Simulation summary

SevenNet-0 (machine-learned potential) gives Sc4CdPb in #187 (remark: without LO-TO splitting) a top zone-centre optical mode of 194 cm-1.

PBEsol gives indium in #191 a V/N of 25.6 A^3/atom. Measurements on In (I4/mmm) find a volume of 25.49 Å³/atom (diffraction).

PBEsol predicts that Ni3Fe in #59 has a density of states within about 0.2 eV of the Fermi energy of 0.870 states/eV per atom, a degree of spin polarisation around E_F of -61.48 %, a maximum atom-resolved spin moment of 2.711 μB and a relative total energy (R-3m phase taken as zero) of -59.91 meV atom⁻¹. In the lab, Ni3Fe (Pm-3m) shows an ordered moment of 2.97 μB (for Fe, neutron diffraction).

PW91 gives Ag6ZnSn in Pmm2 (at 2.5 GPa) a density of states within about 0.2 eV of the Fermi energy of 0.329 states/eV per atom.

PBEsol predicts that ScAl3C3 in #194 has a V/N of 11.5 A^3/atom. Experimentally, it has a volume of 11.68 Å³/atom (diffraction).

r2SCAN gives bismuthyl bromide in #62 (+1.5% biaxial strain in the (001) plane) a lowest zone-center optical phonon frequency (negative if imaginary) of 29.06 cm-1, a one-third of the trace of the high-frequency dielectric tensor of 5.646 and a mean long-wavelength refractive index of 2.376. Experimentally, BiOBr (layered BiOBr, P4/nmm) has a refractive index of 2.2 (nanostructure, at 1550 nm, in the basal plane, spectral ellipsometry).

r2SCAN predicts that Ge2SeS in #26 (+2.4% biaxial strain in the (001) plane) has a calculated band gap of 1.43 eV. When unstrained Ge2SeS (alloy, Pnma) is measured, the band gap is 1.38 eV (polarised absorption and photoreflectance).

SevenNet-0 (machine-learned potential) predicts that alpha-WB in I41/amd (-3% uniaxial strain along [110], other dimensions held) has a strain-induced change in total energy of 11.08 meV atom⁻¹ and a uniaxial normal stress (compression negative) of -11.71 GPa.